Formula, Space group, System, measured, Functional, Result
Ir₂TiHfSi₄, Pm, -, -, PBEsol, d_min(Si–first shell) 2.390 Å; maximum first-shell Si–neighbour separation r_max 2.787 Å
W2CO, Cc, at 6 GPa, -, PBE, mean density of states in a window of roughly ±0.4 eV centred on EF 0.405 states/eV per atom
SnTiBa₂O₆, Fm3̄m, -, -, MACE-MPA-0 (machine-learned potential), mean atomic volume 13.8 A^3/atom
W4N3, I4/mmm, -, -, PBEsol, formation enthalpy -0.10 eV/atom
Pt2Mo-type Ni₂V, Immm, "-1.5% biaxial strain in (100), no Poisson relaxation", -, r2SCAN, ⟨dNN⟩ 2.464 Å; d_min(V–first shell) 2.465 Å; maximum first-shell V–neighbour separation r_max 2.506 Å
Cd₄YSbO₄, P4/mmm, -, -, HSE06, computed bandgap 0.58 eV
HgBa₂GeO₅, Pmm2, -, -, WC, computed bandgap 0.00 eV
CuAgAl, Imma, -, -, r2SCAN, computed bandgap 0.00 eV
LaInO3, P3m1, -, "LaInO3 (Pnma): volume = 13.97 Å³/atom (295 K, diffraction)", SevenNet-l3i5 (machine-learned potential), mean atomic volume 15.3 A^3/atom
SnZnAc₂, Fm3̄m, -, -, r2SCAN, lattice parameter a 8.034 Å; calculated density 8.175 g/cm³; ⟨dNN⟩ 3.479 Å; d_min(Sn–first shell) 3.479 Å; maximum first-shell Sn–neighbour separation r_max 3.479 Å
zinc blende Sn₀.₅Ge₀.₅, -, -, -, PBE, Hill shear modulus 29.04 GPa; E_VRH 71.36 GPa; second-order elastic constant C11 71.99 GPa; second-order elastic constant C12 29.74 GPa; second-order elastic constant C44 35.94 GPa
Sn₃C, P3m1, -, -, PBEsol, mean density of states in a window of roughly ±0.2 eV centred on EF 0.514 states/eV per atom; average vF 6.086 10⁵ m/s